## orthorhombic Cs2CdS2 (space group #72), -0.8% biaxial strain in the (010) plane
PBEsol results
calculated energy band gap: 2.37 eV

## orthorhombic Au2O3 (space group #43)
PBEsol results
remark: without LO-TO splitting
top zone-centre optical mode: 618 cm-1

## tetragonal Ba3Mn2S6 (space group #139)
PBEsol+SOC results
net magnetic moment μ: 0.74 μ_B/atom

## Na2YInO4 (space group P2/m), on the lattice of Na2YBiO4
HSE06 results
calculated energy band gap: 3.47 eV

## orthorhombic MgVO3 (space group #63), -0.8% biaxial strain in the (100) plane
PBEsol+U results
net magnetic moment μ: 0.20 μ_B/atom

## cubic Cd6HfO8 (space group #225)
r²SCAN+D3(BJ) results
remark: doubtful
static dielectric constant: 14.9

## tetragonal RePt8 (space group #139)
LDA results
volume: 14.8 Å³ per atom

## tetragonal SrPdAuSi2 (space group #119)
r2SCAN results
E_f: -0.64 eV atom⁻¹

## trigonal ordered HfPtSe3.5Te0.5 (space group #156)
r²SCAN+rVV10 results
calculated direct band gap: 0.931 eV

## KCl3 (space group R-3m)
rSCAN results
E_f: -1.13 eV atom⁻¹

## K2PbHfTe4 (space group P2/m)
PBEsol results
softest optical mode frequency at q = 0 (negative if unstable): 34.79 cm-1

## monoclinic ordered Al0.4Sc0.6N (space group #12)
PBEsol results
E_f: -1.69 eV atom⁻¹

## Pt3Au2 (space group P-3m1), +3% biaxial strain in the (11-20) plane
EAM (force field) results
remark: without LO-TO splitting
top zone-centre optical mode: 129 cm-1

## β-Sn, -1.5% uniaxial strain along [110]
r2SCAN results
volume: 27.4 Å³ per atom
lab value: unstrained Sn (I41/amd): volume 27.06 Å³/atom (298 K, diffraction)

## Ti3S2Se4 (space group P3m1)
r²SCAN+D3(BJ) results
softest optical mode frequency at q = 0 (negative if unstable): 26.39 cm-1

## AgSbS (space group Pnma)
SCAN+rVV10 results
remark: doubtful: it includes the strain energy of another functional's geometry
E_f: -0.11 eV atom⁻¹

## monoclinic Ac3LuO6 (space group #8)
r2SCAN results
E_f: -3.59 eV atom⁻¹

## monoclinic TeO2 (space group #15)
HSEsol results
calculated direct band gap: 4.340 eV
lab value: TeO2 (alpha-TeO2 (paratellurite), P41212): smallest direct gap 3.79 eV (powder, diffuse reflectance spectroscopy)

## trigonal ordered TiMoS2.5Se1.5 (space group #156), +2.25% shear strain between [11-20] and [1-100]
optB88-vdW results
electronic DOS in a window of about ±0.4 eV centered on the Fermi energy: 0.287 states/eV per atom

## Cd2GeTe4 (space group I-4)
PBEsol results
Debye temperature (elastic): 169.3 K

## rhombohedral SrCO3 (space group #160)
PBEsol+D3(BJ) results
volume: 12.0 Å³ per atom
lab value: SrCO3 (Pnma): volume 12.76 Å³/atom (diffraction)

## hexagonal H4NF (space group #186), at 9 GPa
PBEsol results
volume: 7.5 Å³ per atom
lab value: H4NF (P63mc) at ambient pressure: volume 10.17 Å³/atom (diffraction)

## rhombohedral CdHg2Cu2Te5 (space group #160)
PET-OMAD-S (machine-learned potential) results
softest optical mode frequency at q = 0 (negative if unstable): 14.13 cm-1

## orthorhombic ordered AlP0.75As0.25 (space group #38), -1.5% biaxial strain in the (010) plane
r2SCAN results
strain energy per atom: 5.503 meV/atom
average of the two in-plane principal stresses (tension taken as positive): -2.810 GPa

## hexagonal BaPd2Al (space group #194)
r2SCAN results
calculated energy band gap: 0.00 eV

## orthorhombic ordered CaCd0.5Zn0.5Se2 (space group #38)
WC results
m_h* (harmonic average over directions): 1.616 mₑ

## monoclinic V4Ni (space group #12), -3% biaxial strain in the (001) plane
HSE06 results
electronic DOS in a window of about ±0.2 eV centered on the Fermi energy: 0.828 states/eV per atom
strain energy per atom: 25.27 meV/atom
average of the two in-plane principal stresses (tension taken as positive): -7.421 GPa

## trigonal Ge5C (space group #156)
GFN1-xTB (tight binding) results
softest optical mode frequency at q = 0 (negative if unstable): 46.26 cm-1

## hexagonal KCuSe (space group #187)
SevenNet-l3i5 (machine-learned potential) results
E_f: -0.70 eV atom⁻¹

## Mg2PdAg (space group P4/mmm)
r2SCAN results
B_0: 84 GPa

## monoclinic ordered LaPtI0.75Br0.25 (space group #8)
r²SCAN+D3(BJ) results
remark: doubtful
average electron effective mass: 1.68 mₑ

## CsNaS (space group P42/mmc)
PET-OMAD-S (machine-learned potential) results
E_f: -0.88 eV atom⁻¹